{"formula": "ordered Mo0.75W0.25O3", "sg": "#75", "xc": "MACE-MPA-0 (machine-learned potential)", "remark": "doubtful: the cell and its end members may not have kept one structure", "energy of mixing ΔE_mix (reference states: WO3 and MoO3, both in space group P4/ncc) [meV per atom]": 5.275}
{"formula": "LaNi2Ga2", "sg": "#139", "xc": "PET-OMat-S (machine-learned potential)", "remark": "without LO-TO splitting", "highest Γ-point phonon frequency [cm^-1]": 229}
{"formula": "CsBrF2", "sg": "#58", "case": "under 8 GPa", "xc": "PBEsol+D3", "cell volume per atom [Å³ per atom]": 18.9}
{"formula": "Cs2KCo3Se6", "sg": "C2/m", "xc": "PBEsol", "cell volume per atom [Å³ per atom]": 22.1}
{"formula": "YPtAs", "sg": "#187", "xc": "HSEsol", "electronic density of states near the Fermi level (within about 0.2 eV) [states/eV per atom]": 0.303, "⟨vF⟩ [10⁵ m/s]": 6.322}
{"formula": "ordered Cs0.5Rb0.5K0.25Na0.75S", "sg": "#42", "xc": "PBEsol", "cell volume per atom [Å³ per atom]": 29.8}
{"formula": "K3ClBr2", "sg": "#164", "xc": "WC", "ΔHf [eV per atom]": -1.90}
{"formula": "NaRhS2", "sg": "#166", "xc": "HSE06", "theoretical band gap [eV]": 1.58}
{"formula": "Mg4ZnCdO6", "sg": "C2/m", "xc": "LDA", "CBM effective mass [mₑ]": 0.29}
{"formula": "InAl4P3As2", "sg": "Imm2", "xc": "PBEsol", "hole conductivity effective mass (directional harmonic mean) [mₑ]": 0.287, "Hill-averaged shear modulus GH [GPa]": 40.26, "aggregate Young's modulus Y (VRH) [GPa]": 102.8, "Poisson's ratio (Hill)": 0.277, "empirically estimated Vickers hardness [GPa]": 6.079}
{"formula": "Ga7P2As4Sb", "sg": "#160", "xc": "SG4", "remark": "doubtful: it includes the strain energy of another functional's geometry", "ΔHf [eV per atom]": -0.24}
{"formula": "W2CrFe", "sg": "#225", "xc": "LDA", "remark": "doubtful", "⟨vF⟩ [10⁵ m/s]": 2.935}
{"formula": "BaCrNiAs2", "sg": "I-4m2", "case": "+1.2% biaxial strain in the (100) plane", "xc": "PBEsol", "net spin moment [μB per atom]": 0.39}
{"formula": "chalcopyrite CuInSe2", "xc": "PET-OMAD-S (machine-learned potential)", "ΔHf [eV per atom]": -0.40, "experiment": "formation enthalpy = -200 kJ/mol"}
{"formula": "Mo3V", "sg": "#63", "xc": "HSE06", "electronic density of states near the Fermi level (within about 0.2 eV) [states/eV per atom]": 0.364}
{"formula": "ScPbO2Cl", "sg": "#107", "xc": "MVS", "remark": "doubtful", "hole conductivity effective mass (directional harmonic mean) [mₑ]": 2.200}
{"formula": "RbLi2Sb", "sg": "Amm2", "xc": "CAM-B3LYP", "cell volume per atom [Å³ per atom]": 30.7}
{"formula": "Cu3Au2Sn", "sg": "#12", "xc": "PBEsol", "remark": "without LO-TO splitting", "highest Γ-point phonon frequency [cm^-1]": 197}
{"formula": "TaPt2S3Se3", "sg": "P3m1", "case": "-2.4% uniaxial strain along [1-100]", "xc": "LDA", "electronic density of states near the Fermi level (within about 0.2 eV) [states/eV per atom]": 0.249}
{"formula": "InAlSe2", "sg": "Cm", "xc": "r2SCAN", "theoretical band gap [eV]": 1.05}
{"formula": "zinc blende GaN", "case": "biaxially strained by +1% in the (110) plane", "xc": "LAK", "cell volume per atom [Å³ per atom]": 12.0, "experiment": "unstrained GaN (P63mc): volume = 11.52 Å³/atom (diffraction)"}
{"formula": "ordered K1.5Rb0.5InSb", "sg": "#6", "xc": "r2SCAN", "remark": "without LO-TO splitting", "highest Γ-point phonon frequency [cm^-1]": 178}
{"formula": "NaCl-type GaTe", "case": "biaxially strained by +1.5% in the (001) plane", "xc": "optB88-vdW", "lowest optical-branch frequency at the BZ center (negative for an imaginary mode) [cm^-1]": 45.16}
{"formula": "MgScNO", "sg": "#123", "xc": "HSE06", "cell volume per atom [Å³ per atom]": 10.5}
{"formula": "YZnPO", "sg": "#166", "xc": "LDA", "theoretical band gap [eV]": 1.15}
{"formula": "Sn2GePb7", "sg": "#160", "xc": "WC", "electronic density of states near the Fermi level (within about 0.2 eV) [states/eV per atom]": 0.229}
{"formula": "Nb5Mo3", "sg": "P4/mmm", "xc": "HSE06", "compression modulus [GPa]": 217}
{"formula": "MgZnGeO4", "sg": "#74", "xc": "r2SCAN", "one-third of the trace of the high-frequency dielectric tensor": 3.641, "mean long-wavelength refractive index": 1.908}
{"formula": "Ca2CuO3", "sg": "Immm", "case": "+1.5% uniaxial strain along [001], other dimensions held", "xc": "PBEsol", "electronic density of states near the Fermi level (within about 0.2 eV) [states/eV per atom]": 0.120, "strain energy [meV per atom]": 2.251, "uniaxial stress (tension positive) [GPa]": 3.863}
{"formula": "Mo3CuAl4", "sg": "#123", "xc": "PET-OMAD-S (machine-learned potential)", "Hill-averaged shear modulus GH [GPa]": 43.27, "aggregate Young's modulus Y (VRH) [GPa]": 119.8, "single-crystal elastic constant C11 [GPa]": 207.3, "single-crystal elastic constant C12 [GPa]": 200.2, "single-crystal elastic constant C13 [GPa]": 121.3, "single-crystal elastic constant C33 [GPa]": 250.8}
{"formula": "SrPdO3", "sg": "#63", "xc": "LDA", "theoretical band gap [eV]": 0.49}
{"formula": "MgTlAsCl6", "sg": "#149", "case": "with the lattice vectors of MgTlSbCl6", "xc": "PBEsol", "lowest optical-branch frequency at the BZ center (negative for an imaginary mode) [cm^-1]": 27.70}